Compound; Symmetry; System; Method; Remark; Result; expt.
monoclinic ordered In1.5Al0.5O3; Cm, No. 8; -; PBEsol; doubtful; hole mass (harmonic mean over directions) 8.497 m_e; -
hexagonal WO3; P6/mmm, No. 191; +1.5% shear, axes [11-20] and [1-100]; PBE; doubtful; hole mass (harmonic mean over directions) 1.917 m_e; -
cubic ordered AlAs0.25P0.75; P-43m, No. 215; -; LDA; -; "hole mass (harmonic mean over directions) 0.313 m_e; shear modulus (Hill average) 45.65 GPa; Young's modulus (Hill average) 116.5 GPa; elastic constant C11 127.6 GPa; elastic constant C12 65.98 GPa"; -
tetragonal ordered In0.5Al0.5P; P-4m2, No. 115; uniaxial [001] strain of -1%; GLLB-SC; -; hole mass (harmonic mean over directions) 0.303 m_e; -
hexagonal ordered AlSe0.5S0.5; P-6m2, No. 187; -; r2SCAN; -; hole mass (harmonic mean over directions) 0.544 m_e; -
rhombohedral Ni2Ti2N3F3; R3, No. 146; (0001) biaxial strain, ε = -1%; PBE; doubtful: the gap is so narrow that the bands may be inverted; hole mass (harmonic mean over directions) 5.215 m_e; -
hexagonal In2BN3; P63mc, No. 186; -; r2SCAN; -; hole mass (harmonic mean over directions) 0.247 m_e; -
hexagonal ordered W0.5Mo0.5S2; P-6m2, No. 187; (0001) biaxial strain, ε = +2.4%; vdW-DF; -; "hole mass (harmonic mean over directions) 0.747 m_e; energy relative to the unstrained cell 17.09 meV/atom; mean in-plane stress, positive in tension 5.558 GPa"; -
InGaZnO4; R3m; +1% uniaxial strain along [11-20]; PBEsol; -; hole mass (harmonic mean over directions) 0.956 m_e; -
orthorhombic PbZrO3; Pnma, No. 62; -; PBE; doubtful; hole mass (harmonic mean over directions) 0.781 m_e; -
hexagonal Sc2GaAlO6; P-6m2, No. 187; (0001) biaxial strain, ε = -1.2%; PW91; -; "hole mass (harmonic mean over directions) 1.281 m_e; energy relative to the unstrained cell 3.425 meV/atom; mean in-plane stress, positive in tension -4.011 GPa"; -
hexagonal BiBr3; P6322, No. 182; -; GLLB-SC; -; hole mass (harmonic mean over directions) 1.815 m_e; -
tetragonal Ba3Ge2; P43212, No. 96; -; PBEsol; doubtful; hole mass (harmonic mean over directions) 0.931 m_e; -
wurtzite InP; -; -; PBEsol; -; hole mass (harmonic mean over directions) 0.147 m_e; InP (P63mc): hole mass 0.25 m_e (nanostructure, in the basal plane, magneto-photoluminescence up to 29 T)
monoclinic SnGe3TeSe3; Pm, No. 6; (001) biaxial strain, ε = +0.8%; optB86b-vdW; -; hole mass (harmonic mean over directions) 0.408 m_e; -
tetragonal Sr2TiSnO6; I4/m, No. 87; (100) biaxial strain, ε = -3%; PBEsol; doubtful; hole mass (harmonic mean over directions) 1.545 m_e; -